First-principles data

Within DFT (r2SCAN), ThBiSe in P4/nmm is found to have a formation enthalpy of -1.28 eV per atom.

Within rVV10, a neutral phosphorus-on-tellurium antisite (P_Te) in a sheet of FePTe3 (30-atom cell, chemical potentials of the pure elements) (remark: doubtful: it includes the strain energy of another functional's geometry) is found to have an E_form of -0.09 eV.

TiPdGe in P-62m was studied in DFT (r2SCAN), where its electronic density of states near the Fermi level (within about 0.2 eV) equals 0.431 states/eV per atom.

Within DFT-PBE, a neutral C vacancy in hexagonal WC in P-6m2 (under -3% of biaxial strain in the (0001) plane, 36-atom cell, C-rich) is found to have an E_form of 2.36 eV.

Within DFT (r2SCAN), a (001)-oriented CoS2 surface in Pa-3 (film thickness 8.1 Å) is found to have an electronic density of states near the Fermi level (within about 0.2 eV) of 0.265 states/eV per atom, a spin polarization near the Fermi level of 98.57 % and a largest local spin magnetic moment μ_spin of 0.931 Bohr magnetons.

Within DFT-PBEsol, a (001)-oriented scheelite-type NaO4I surface (film thickness 5.9 Å) is found to have a surface formation energy of 0.19 J/m².

Pt4O4SeS3 in P3m1 was studied in DFT-PBE, where its calculated electronic band gap equals 0.48 eV.

W5Au3 in Im-3m was studied in PET-OMat-S (machine-learned potential) (remark: doubtful: the cell is unstable against strain in DFT), where its c11 equals 173.8 GPa, its c12 equals 277.4 GPa and its c44 equals 161.5 GPa.

Arsenic replacing tellurium (As_Te) in PdTe2 in Pa-3 (1/16 substitution) was studied in r2SCAN+rVV10 (remark: doubtful: it includes the strain energy of another functional's geometry), where its energy of substitution equals 0.26 eV.

Within DFT (r2SCAN), ZrTi4N5 in R-3m is found to have an electronic density of states near the Fermi level (within about 0.4 eV) of 0.390 states/eV per atom.

Within GFN1-xTB (tight binding), tantalum replacing niobium (Ta_Nb) in a sheet of NbSSe (with 14.3% tantalum and +1% equibiaxial strain in the sheet plane) is found to have an electronic density of states near the Fermi level (within about 0.4 eV) of 0.920 states/eV per atom.

Hf2TiC3 in Immm was studied in SevenNet-0 (machine-learned potential) (remark: without LO-TO splitting), where its highest optical phonon frequency at Γ equals 615 cm⁻¹.

a (11-20)-oriented NaBiSSe surface in R3m (film thickness 4.1 Å) was studied in AM05, where its surface formation energy equals 0.30 J/m².

Within r2SCAN+rVV10, a freestanding sheet of Ga2SeS in R3m (3 ML) (remark: doubtful) is found to have an electron affinity χ of 3.70 eV.

Within HSE06@PBE, a freestanding sheet of Ga2Te2ClI in P2/m (number of layers: 1) (remark: doubtful) is found to have an electron affinity χ of 4.11 eV.

When bulk MgO (rock-salt, Fm-3m) is measured, the band gap is 7.8 eV (approximate). Within PBE0@PBE, a (110)-oriented B1 MgO surface (film thickness 10.4 Å) is found to have a calculated electronic band gap of 4.45 eV.

SnGeSeTe in Pm was studied in rev-vdW-DF2, where its unit-cell edge length a equals 4.606 angstrom, its lattice parameter b equals 4.168 angstrom, its unit cell dimension c equals 11.58 angstrom, its ρ equals 5.946 g/cc, its mean nearest-neighbor separation equals 2.733 angstrom and its lattice parameter β (conventional cell) equals 90.55 degrees.

Ge substituting for Al (site 1 of 2) in ScAl3 in P4/mmm (under -1.5% of biaxial strain in the (001) plane, 8.33% Ge) was studied in DFT-PBE, where its electronic density of states near the Fermi level (within about 0.4 eV) equals 0.349 states/eV per atom.

Within DFT-PBEsol, Sb substituting for Te in Cs2TeI6 in Fm-3m (1 in 4) is found to have an energy of substitution of -0.24 eV.

Within DFT (r2SCAN), a (11-20)-oriented GeC5 surface in P3m1 (film thickness 8.3 Å) is found to have an electron affinity χ of 4.41 eV.

Within DFT-PBEsol, B2 NiAl is found to have an electronic density of states near the Fermi level (within about 0.2 eV) of 0.422 states/eV per atom and an average band velocity magnitude at EF of 6.969 10⁵ m/s.

LiCuZr4Sb6 in I-42m was studied in DFT-PBEsol, where its volume per atom equals 21.8 A^3/atom.

Within PBEsol+D3, Al substituting for Be in NaBeSb in P63/mmc (under -1.6% of biaxial strain in the (0001) plane, 1 in 8) (remark: doubtful) is found to have a calculated widest gap in the density of states around EF of 0.468 eV.

Within DFT-PBE, the neutral rubidium vacancy (V_Rb) in Rb3AuO2 in R-3c (24-atom cell, chemical potentials of the pure elements) is found to have an E_form of 1.33 eV.

Experimentally, SrO (Fm-3m) has an electron affinity of 1 eV. The (001) surface of rock-salt SrO in Fm-3m (15.6 Å film) was studied in hybrid DFT (HSE06), where its electron affinity χ equals 1.13 eV.

Ba4SnPb3S8 in P1 was studied in DFT (r2SCAN), where its mean Pb–neighbor distance (3 nearest neighbors) equals 2.748 angstrom.

As measured, BN (R3m) has an optical gap of 6.15 eV (film, 1 layer, 4 K, deep-UV reflectance contrast). A freestanding sheet of r-BN in R3m (3 ML) was studied in vdW-DF-C09, where its calculated electronic band gap equals 3.93 eV.

Within DFT-PBE, AuInNI in C2 is found to have a volume per atom of 25.1 A^3/atom.

Within DFT-PBE, LuAlGa2O6 in Cm is found to have a mean Ga–neighbor distance (4 nearest neighbors) of 1.879 angstrom and a mean Al–neighbor distance (4 nearest neighbors) of 1.952 angstrom.

Within PBE+D3(BJ), SrPb3 in Pm-3m is found to have an electronic density of states near the Fermi level (within about 0.4 eV) of 0.407 states/eV per atom.

Within DFT-PBE, Ga substituting for Ge (4-fold site) in SnGe4SiN8 in C2/m (1 in 8) (remark: doubtful: it includes the strain energy of another functional's geometry) is found to have an energy of substitution of 0.41 eV.

a (110)-oriented alpha-LiBi surface (film thickness 11.8 Å) was studied in PET-MAD-S 1.6 (machine-learned potential), where its surface formation energy equals 0.36 J/m².